CsRb₂Br₃ (space group P3̄m1), in the CsRb₂Cl₃ lattice
functional: r2SCAN
remark: without LO-TO splitting
highest-frequency Γ mode without LO–TO splitting: 128 cm⁻¹

CaAuCuSi₂ (space group I4̄m2), in the CaNiCuSi₂ lattice
functional: PBEsol
ρ × λ parallel to the c axis: 11.18 10⁻¹⁶ Ω m²

AlTe (space group R3̄m), R3̄m before relaxation
functional: LDA
theoretical energy gap: 0.93 eV

ordered In₀.₈Al₀.₂P (space group R3m)
functional: BLYP+D3(BJ)
theoretical energy gap: 0.94 eV
experiment: In0.8Al0.2P (P63mc): band gap 1.8 eV (nanostructure, 300 K, broad cathodoluminescence peak assigned to the shell)